Q: What does r²SCAN+rVV10 give for Tl-2212 (Tl-2212) (remark: in its own antiferromagnetic order)?
A: The net magnetic moment μ is 0.0 μB/atom.

Task: estimate the HLE17 result for chalcopyrite zinc germanium arsenide (on the r2SCAN structure).
Answer: calculated electronic band gap 0.3 eV
As measured, it has a band gap of 1.15 eV.

Q: What does r2SCAN give for CsHoZnTe3 (space group No. 63)?
A: The lattice parameter a is 4.401 Å, the cell length b is 17.103 Å and the c-axis length is 11.663 Å.
Experimentally, CsHoZnTe3 (Cmcm) has a = 4.376, b = 16.721, c = 11.582 Å (153 K, X-ray diffraction, on the paper's own axes).

Q: What does PBE+D3 give for NbF5 (space group C2/m)?
A: The calculated Eg^dir is 4.95 eV.

Task: estimate the r²SCAN+D4 result for PrFe4P12 (space group No. 204) (remark: 4f moments left out).
Answer: spin magnetic moment μS on the iron atom 0.00 μB

Task: estimate the LAK result for niobium triselenide (space group No. 11).
Answer: elastic tensor component C33 52.5 GPa, elastic tensor component C44 26.7 GPa and elastic tensor component C66 11.1 GPa

Task: estimate the B3LYP result for cobalt triphosphide (space group No. 204).
Answer: ΔHf -0.4 eV per atom
As measured, CoP3 (Im-3) has a formation enthalpy of -48.9 kcal/mol (298 K).

Task: estimate the PBE0 result for NaCl-type calcium telluride.
Answer: calculated Eg^dir 4.22 eV

Q: What does HSEsol give for wurtzite-stannite Cu2CdGeS4 (space group Pmn21)?
A: The ΔHf is -0.6 eV per atom.

Q: What does vdW-DF-cx give for C15 ZrFe2?
A: The volume is 14 Å³ per atom.
Measurements on it find a volume of 14.83 Å³/atom (diffraction).

Q: What does G0W0 from r²SCAN, plus r²SCAN's shift by spin-orbit coupling give for rhombohedral CsGeBr3 (space group R3m) (on the r2SCAN+rVV10 structure)?
A: The calculated Eg^dir is 2.15 eV.

Task: estimate the revTPSS result for TiRh (space group P4/mmm).
Answer: longitudinal acoustic velocity (vL) 5.79 km s⁻¹, transverse acoustic velocity 2.61 km s⁻¹ and Debye temperature TD 359 K
In the lab, TiRh (phase not stated) shows a Debye temperature of 383 K (calorimetric).